First-principles data

[r²SCAN, against HSE06's band edges] NaCl-type SrO, interstitial H atom (H_i): defect's donor level, below the conduction-band bottom = 1.42 eV, defect's acceptor level, above the valence-band top = 3.38 eV, defect's deepest level, from the nearer band edge = 1.42 eV, formation energy of interstitial H⁺ at the valence-band top, from H2 gas = -1.28 eV
[r²SCAN+rVV10] AuSn3 (I-42m): formation energy = 0.01 eV per atom
[r²SCAN+rVV10] Hf5Co2Te2(0 0 1) surface (Cmcm), no spin: work function = 3.92 eV
[DFT (r2SCAN)] BaAg2In2(0 0 1) surface (Pnma): surface energy = 0.67 J/m²
[DFT (r2SCAN)] Ni2Ir(0 1 1) surface (Immm): surface energy = 2.43 J/m²
[DFT (r2SCAN)] Ta6CN2 (P-31m): shear modulus = 140 GPa, Young's modulus = 363 GPa
[DFT (r2SCAN)] W3B2 (Fddd): bulk modulus = 334 GPa
[DFT (r2SCAN)] MnNi4Zn3(1 0 1) surface (I4/mmm): adsorption energy of whole H2S in r2SCAN = -0.45 eV
[r²SCAN+rVV10] Lu2GeTe(1 0 0) surface (I41/amd): work function = 3.98 eV
[the study of doping limits (r²SCAN, against HSE06's band edges)] ZrSiO4 (I41/amd): n-type doping limit below the conduction-band bottom = 0.281 eV, p-type doping limit above the valence-band top = 0.93 eV
[derived from HSE06, and from the study of self-trapping (r²SCAN, with the carrier's self-interaction removed), with any spin-orbit correction] Rb2Zn3S4 (Ibam): calculated band gap, with any spin-orbit shift, less the depth of the self-trapped hole's level = 2.91 eV
[r²SCAN+rVV10] Ca2NbO4(1 2 1) surface (Pbam) (remark: may be polar): surface energy = 1.20 J/m²
[DFT (r2SCAN)] wurtzite MgTe: volume = 33.8 Å³ per atom; vs experimental value: volume = 32.42 Å³/atom (diffraction)
[DFT (r2SCAN)] B2 TiOs (Pm-3m), neutral Os vacancy (V_Os): change of the net moment by a vacancy = 0.00 μB
[DFT (r2SCAN)] D024 TiPd3(20-21) surface: surface energy = 1.99 J/m²
[HSEsol] SrMg3Cd8Zn4Te16 (I-4): volume = 33.0 Å³ per atom
[r²SCAN, against HSE06's band edges] ε-VO(PO4) (Cc), Hf on the vanadium site (Hf_V): defect's donor level, below the conduction-band bottom = 2.55 eV, defect's deepest level, from the nearer band edge = 1.63 eV
[DFT (r2SCAN)] Mg7In5 (P4/mmm): density = 4.56 g/cm³, energy above competing phases = 11 meV/atom, cohesive energy = 2.12 eV/atom, states at Fermi level = 0.38 per eV per atom
[r²SCAN+rVV10] HfNi3(1 2 1) surface (Pmmn), no spin: work function = 4.47 eV
[DFT (r2SCAN)] CaAgBi (P63mc): bulk modulus = 50 GPa
[DFT (r2SCAN)] ZrTi2Bi(1 1 0) surface (Cmcm): work function = 3.72 eV
[r²SCAN+rVV10] BaSb2 (P21/m): surface energy of the lowest termination of the easiest face = 0.46 J/m², work function of the lowest termination of the easiest face = 3.39 eV
[r²SCAN+rVV10] Cd3Al2Se6 (R3): magnetic moment = 0.00 μB per atom
[DFT (r2SCAN)] ScNbO4(0 0 1) surface (C2/m), slab: large: adsorption energy of H2O by r2SCAN = -0.70 eV, adsorption energy of NH3 by r2SCAN = -0.77 eV, adsorption energy of H2O less that of NH3 by r2SCAN = 0.070 eV
[r²SCAN+rVV10] NdAsO4 (I41/a) (remark: 4f levels left out): calculated band gap = 4.91 eV
[r²SCAN+rVV10] Sn5Te7 (C2/m), (001) surface: surface energy = 0.24 J/m²
[r²SCAN+rVV10] Sr2CaWO6 (P21/c): shear modulus = 66 GPa, Young's modulus = 170 GPa
[hybrid DFT (HSE06)] Li16Fe8GaB7O32 (C2): density = 3.28 g/cm³, energy above competing phases = 45 meV/atom
[DFT (r2SCAN)] LiBiBr4 (C2/m): density = 4.66 g/cm³, energy above competing phases = 21 meV/atom, cohesive energy = 2.65 eV/atom
[r²SCAN+rVV10] Bi2GeTe4 (R-3m): energy of a vacancy of Te in a face = 1.61 eV
[the study of a defect (r²SCAN, against HSE06's band edges, with one trapped carrier's self-interaction removed)] CdBe2Se3 (Fdd2), Ag on the Cd site (Ag_Cd): defect's formation energy in mid-gap, under the growth that favours it = -0.30 eV, defect's formation energy in mid-gap on its cheapest site, under the growth that favours it = -0.30 eV
[the study of adsorption in HSE06 (starting from r²SCAN's structures)] DyAl3C3(10-10) surface (P63/mmc) (remark: at this coverage): adsorption energy of H by HSE06 = -0.57 eV